Computed values

According to mBJ, ordered GaP0.8Sb0.2 (space group I-4m2) has a computed band gap of 1.46 eV.

At the HSE06 level, Nb3W2Mo (space group P2/m) (remark: without LO-TO splitting) shows a highest zone-center phonon of 246 cm-1.

At the r2SCAN+SOC level, SnGe8Pb3 (space group Pmm2) (remark: doubtful: it includes the strain energy of another functional's geometry) shows a formation energy of 0.16 eV/atom.

At the HSE06 level, CaIr2SiPb (space group I4mm) (remark: without LO-TO splitting) shows a highest zone-center phonon of 392 cm-1.

According to r2SCAN+D3(BJ), MgCd2HgO4 (space group Cmmm) (remark: doubtful: it includes the strain energy of another functional's geometry) has an energy of mixing from MgCd3O4 and MgHg3O4 in the Cmmm structure of -9.551 meV/atom.

At the HSE06 level, CsNa2Bi (space group Pmmn) shows a computed smallest direct gap of 0.427 eV.

According to HSE06, Mg2Zn3S4Se (space group I-4m2) has a bulk modulus of 66 GPa.

According to r²SCAN, rhombohedral LaAlO3 (+2.4% uniaxial strain along [1-100]) has a mean transverse strain of -0.531 %.

At the MN15 level, BaPb3S4 (space group Cmmm) shows a computed smallest direct gap of 2.712 eV.

According to GGA-PBEsol, MgCu2SnSSe3 (space group Cm) has a formation energy of -0.52 eV/atom.

At the AM05 level, CaLi2Zn2 (space group I4/mmm) shows a volume of 20.0 Å³/atom.

According to r²SCAN, CoPt5Fe2 (space group I4/mmm) has a density of 16.72 g/cm³, a mean distance to the nearest neighbour of 2.714 Å, a lattice constant a of 5.463 Å, a lattice constant c of 7.627 Å and a mean distance from the Co site to its 12 nearest neighbours of 2.720 Å.

According to r²SCAN, LaTe2 (space group C2/m) has a formation energy of -1.52 eV/atom.

At the HSE06 level, MgHfZrPd (space group P4mm) shows a density of states within about 0.2 eV of the Fermi level of 0.472 states/eV per atom and a mean Fermi velocity of 5.241 10⁵ m/s.

At the HSE06 level, CuSnBi (space group P6_3mc) (at 1 GPa) (remark: doubtful: it relaxed to a cell whose proportions differ from the given one's by over 8%) shows a lowest optical phonon at the zone centre (negative if imaginary) of 36.80 cm⁻¹.

According to r²SCAN, ordered In0.5Al0.5Sb (space group C222) has a density of states within about 0.2 eV of the Fermi level of 0.352 states/eV per atom and a mean Fermi velocity of 10.58 10⁵ m/s.

At the r2SCAN+D3(BJ) level, InSiS3 (space group C2/m) shows a formation energy of -0.73 eV/atom.

According to r2SCAN0, h-MgO (space group P63/mmc) (at 2 GPa) has a computed smallest direct gap of 6.274 eV. Measurements on MgO (Fm-3m) at ambient pressure find a band gap of 7.77 eV (reflectance).

At the MACE-MPA-0 (machine-learned potential) level, CaZn4O5 (space group I4/mmm) shows an elastic constant C44 of 69.94 GPa, a Poisson's ratio (Hill average) of 0.308, a longitudinal speed of sound in a polycrystal of 6.235 km/s, a transverse speed of sound in a polycrystal of 3.283 km/s and an elastic Debye temperature of 490.1 K.

According to G0W0+BSE, CaO2 (space group C2/c) (-4.5% biaxial strain in the (001) plane) has a binding energy of the lowest direct exciton of 1.601 eV, an energy of the lowest bright exciton of 4.609 eV and a refractive index at 589 nm with excitons of 1.851. Experiment gives unstrained CaO2 (tetragonal, I4/mmm) a refractive index of 1.895 (at 589 nm).

At the HSE06 level, V5Cr (space group P4/mmm) (remark: without LO-TO splitting) shows a highest zone-center phonon of 288 cm-1.

At the GGA-PBEsol level, Cs2Zn2AsP (space group C2/m) (remark: doubtful) shows an electron effective mass of 0.33 m_e.

At the r2SCAN+SOC level, WAu2Ag (space group P4/mmm) shows a volume of 16.7 Å³/atom.

According to HSE06+D3(BJ), GeAsSe (space group Pnna) (+0.75% uniaxial strain along [010]) has a computed band gap of 2.35 eV.

At the SCAN level, Al3As2Sb (space group P3m1) shows an electron effective mass of 0.33 m_e.

According to GGA-PBEsol, FeB-type HfSi (space group Pnma) (remark: without LO-TO splitting) has a highest zone-center phonon of 411 cm-1.

At the GGA-PBEsol level, Ga2AlAsSb2 (space group Imm2) shows a formation energy of -0.19 eV/atom.

At the HSE06 level, Ba4Po3S (space group Pm-3m) shows a computed smallest direct gap of 2.236 eV.

According to SevenNet-0+D3(BJ) (machine-learned potential), InAl3Ga3P4Sb3 (space group Cm) (-3% biaxial strain in the (001) plane) (remark: without LO-TO splitting) has a highest zone-center phonon of 439 cm-1.

According to r²SCAN, V2S5 (space group C2/c) has a mean distance from the V site to its 6 nearest neighbours of 2.433 Å.

At the HSE06 level, CsRbLi2Br2Cl2 (space group Amm2) shows a volume of 31.4 Å³/atom.

At the HSE06 level, MgCdCu4O6 (space group Pmm2) shows a density of states within about 0.4 eV of the Fermi level of 0.221 states/eV per atom.